GaNbS₄ (P2/m) / MACE-MPA-0 (machine-learned potential) (remark: doubtful: it includes the strain energy of another functional's geometry) / enthalpy of formation -0.6 eV per atom
cubic perovskite BaTiO₃, +1.5% biaxial strain in the (110) plane / PBE / calculated Eg^dir 1.738 eV; vs measured: unstrained BaTiO3 (Pm-3m): band gap = 3.41 eV (thermal gap from high-temperature equilibrium conductivity (above 600 C), conductivity minimum vs PO2)
Ni₃GeSi₂ (P2₁/m), +2% biaxial strain in the (001) plane / PBEsol / density of states N(E) averaged over approximately EF ± 0.4 eV 0.309 states/eV per atom / strain energy 6.784 meV per atom / average in-plane stress (tensile positive) 4.244 GPa
wurtzite CdTe (P63mc) / PBEsol / calculated band gap 0.7 eV; vs measured: CdTe (P63mc): band gap = 1.47 eV (film, UV-Vis absorption)
rutile SnO2 (P42/mnm) / GW (G₀W₀@PBE) / calculated Eg^dir 2.731 eV; vs measured: band gap = 3.5 eV (n-type electrode)
Ta5Ge3 (I4/mcm), +1% uniaxial strain along [110] / PBE / a 6.690 Å / cell length c 12.06 Å / density 13.81 g/cm^3 / avg. NN distance rNN 2.651 Å / minimum first-shell distance around Ge 2.578 Å / first-shell Ge bond distance (max.) 3.016 Å; vs measured: unstrained Ta5Ge3 (α, tetragonal, I4/mcm): a = 6.6, c = 12.01 Å
Ga₂AlAs₃ (Imm2), +4.5% biaxial strain in the (001) plane, other dimensions held / GLLB-SC / hole effective mass (harmonic mean over directions) 0.090 m_e
InGaZnO₄ (R3m), -0.5% uniaxial strain along [11-20] / PET-OMat-S (machine-learned potential) / volume 12 Å^3/atom
Cs₂SnBr₆ (Fm-3m) / HSEsol / calculated Eg^dir 2.441 eV
W2MoO9 (Cmmm) / HSE06@PBE / calculated Eg^dir 2.600 eV
Sr2RhO4 (I4/mmm) / PBE / volume 14 Å^3/atom
Ga4AlP5 (R3m), -2.25% biaxial strain in the (0001) plane / LDA / a 3.736 Å / cell length c 47.34 Å / density 4.010 g/cm^3 / avg. NN distance rNN 2.308 Å / minimum first-shell distance around Ga 2.306 Å / first-shell Ga bond distance (max.) 2.334 Å